BaTaO3 (space group Pm-3m)
functional: DFT (PBEsol)
V/N: 13.6 Å3/atom

cubic SrTiO3 (space group Pm-3m), +1% biaxial strain in the (111) plane
functional: PET-MAD-S 1.6 (machine-learned potential)
V/N: 12.1 Å3/atom
lab value: unstrained SrTiO3 (Pm-3m): volume 11.85 Å³/atom (diffraction)

HfTaCN (space group R3m, rhombohedral)
functional: DFT (PBEsol)
V/N: 11.2 Å3/atom

Zn2Pb3S3Se2 (space group R3m, rhombohedral)
functional: SevenNet-l3i5 (machine-learned potential)
V/N: 30.3 Å3/atom

zinc blende Si0.5Ge0.5 (space group F-43m, cubic)
functional: SCAN
V/N: 21.3 Å3/atom

Ga2Se3 (space group R-3c), at 0.5 GPa
functional: DFT (PBEsol)
V/N: 21.1 Å3/atom
lab value: Ga2Se3 (Cc) at ambient pressure: volume 24.56 Å³/atom (diffraction)

Ga3NSe3 (space group P-62m), at 4.5 GPa
functional: PBE+D3(BJ)
V/N: 22.2 Å3/atom

zinc blende nickel mononitride
functional: DFT (PBE)
V/N: 10.1 Å3/atom

ZrWS4 (space group I-4, tetragonal)
functional: GFN1-xTB (tight binding)
remark: doubtful: it relaxed to a cell whose proportions differ from the given one's by over 8%
V/N: 24.9 Å3/atom

ZnMg2O3 (space group C2/m, monoclinic), under biaxial strain of -1.5% in the (001) plane
functional: MACE-MPA-0 (machine-learned potential)
V/N: 9.6 Å3/atom

rutile MoO2 (space group P42/mnm), at 5 GPa, started as rutile
functional: DFT (PBE)
V/N: 11.4 Å3/atom
lab value: MoO2 (P42/mnm) at ambient pressure: volume 11.02 Å³/atom (diffraction)

InAlGa2Y2N6 (space group P1, triclinic), P1-type order, 43% pairs of dissimilar atoms
functional: PET-MAD-S 1.6+D3(BJ) (machine-learned potential)
V/N: 13.6 Å3/atom